Simulation summary

| Crystal | Symmetry | Case | Method | Result | experimental value |
|---|---|---|---|---|---|
| Sr₂ZrPd₃Sb₄ | #115 | - | MACE-MPA-0 (machine-learned potential) | arithmetic mean of the Voigt and Reuss shear moduli 13.98 GPa; Young's modulus E in the Hill approximation 39.29 GPa; C11 89.23 GPa; C12 51.30 GPa; C13 59.86 GPa; C33 108.7 GPa | - |
| ReCu₂Zn | #123 | - | HSE06 | calculated band gap 0.0 eV | - |
| ZrSe2 | R-3m | - | RPA@r2SCAN | heat of formation -1.5 eV atom⁻¹ | - |
| Sc₆AsP₂Sb₃ | #12 | -1% biaxial strain in the (010) plane | r2SCAN | length of lattice vector a 6.758 angstrom; b 11.90 angstrom; lattice constant c 6.914 angstrom; calculated density 4.874 g/cm^3; mean nearest-neighbor separation 2.732 angstrom; distance from phosphorus to the closest atom in its first coordination shell 2.672 angstrom | - |
| Mg₄Pd₃Cd | #166 | - | r2SCAN | bulk modulus B_0 88 GPa | - |
| WSSe | #6 | - | HSE06 | calculated band gap 1.4 eV | WSSe (P3m1): optical gap 1.89 eV (film, 1 layer, 4 K, reflectance contrast and photoluminescence) |
| LaTaN₂O | #69 | +3% uniaxial strain along [100], other dimensions held | r2SCAN | electron band mass 0.38 m_0 | - |
| LiScPb₂O₆ | #146 | - | evGW@r2SCAN | calculated lowest direct band-gap energy E_dir 2.487 eV | - |